Simulation summary

When ZrTe [I4_1md, No. 109] is calculated with PET-OMat-S (machine-learned potential), the average volume per atom is 24 Å^3/atom. Experimentally, ZrTe (P-6m2) has a volume of 23.63 Å³/atom (diffraction).
When Gd2CN2O2 [P-3m1, No. 164] (biaxial ε_∥ = +0.8%, (0001) plane) is calculated with DFT-PBEsol, the cell length a is 3.784 Å, the lattice parameter c is 8.118 Å, the volumetric mass density is 6.374 g/cm3, the nearest-neighbor distance averaged over all atoms is 1.826 Å, the min. Gd–1NN distance is 2.269 Å and the longest center-to-vertex distance in the Gd coordination polyhedron is 2.582 Å. Experiment gives unstrained Gd2CN2O2 (P-3m1) a = 3.781 Å (powder X-ray diffraction).
When NbLi3S2Se2 [Cmm2, No. 35] is calculated with hybrid DFT (HSE06), the computed smallest direct gap is 3.759 eV.
When PbW3 [Pm-3n, No. 223] is calculated with hybrid DFT (HSE06), the computed energy gap is 0.0 eV.
When RuTiBaO6 [P-31m, No. 162] is calculated with DFT-PBEsol, the near-Fermi-level density of states (DOS, window half-width ≈ 0.4 eV) is 0.770 states/eV per atom.
We ran DFT (r2SCAN) on RbMgIrCl6 [P312] and found that its enthalpy of formation is -1.5 eV per atom.
We ran SG4 on YBO2Se [Cmc2_1, No. 36] (uniaxial [010] strain of -1.2%) and found that its average volume per atom is 19 Å^3/atom.
When GaYO3 [Pm-3m, No. 221] (in the unit cell of LaGaO3) is calculated with DFT-PBEsol, the m_e* is 0.50 m_e.